Computed values

When cubic Rh2CuSi [Fm-3m, #225] is calculated with r²SCAN+rVV10, the average volume per atom is 12.3 Å³ per atom.
We ran DFT (PBEsol) on hexagonal Ag2LiSb [P63/mmc, #194] and found that its average volume per atom is 19.5 Å³ per atom.
When rhombohedral ordered Mg0.8Hg0.2S0.2Te0.8 [R3m, #160] is calculated with MS0, the average volume per atom is 31.6 Å³ per atom.
We ran HSE06 hybrid DFT on cubic ordered Ta0.75Nb0.25CoGe [P-43m, #215] and found that its average volume per atom is 15.0 Å³ per atom.
We ran PET-OMAD-S (machine-learned potential) on scheelite SrWO4 and found that its average volume per atom is 14.4 Å³ per atom.
We ran r²SCAN+SOC on tetragonal Fr2NbSeCl5 [I4mm, #107] (-3% uniaxial strain along [001]) and found that its average volume per atom is 33.2 Å³ per atom.
We ran optB86b-vdW on InSn [P63/mmc] and found that its average volume per atom is 29.2 Å³ per atom.
When tetragonal YCoP2 [I-4m2, #119] is calculated with PET-OMat-S (machine-learned potential), the average volume per atom is 16.5 Å³ per atom.
When rhombohedral Ag3AuSe2 [R32, #155] (+1% uniaxial strain along [11-20]) is calculated with r2SCAN meta-GGA, the average volume per atom is 22.3 Å³ per atom. As measured, unstrained Ag3AuSe2 (I4132) has a volume of 20.62 Å³/atom (diffraction).
We ran HSE12 on RuRhPtAl3 [Amm2] (-3% biaxial strain in the (001) plane) and found that its average volume per atom is 12.8 Å³ per atom.
We ran r2SCAN meta-GGA on monoclinic Cs2CaCd2Se4 [C2/m, #12] (-1% biaxial strain in the (010) plane) and found that its average volume per atom is 32.0 Å³ per atom.
We ran MS-PBEl on rhombohedral NiSnF6 [R-3, #148] (at 2.5 GPa) and found that its average volume per atom is 12.9 Å³ per atom. In experiments on NiSnF6 (R-3) at ambient pressure, the volume is 13.18 Å³/atom (diffraction).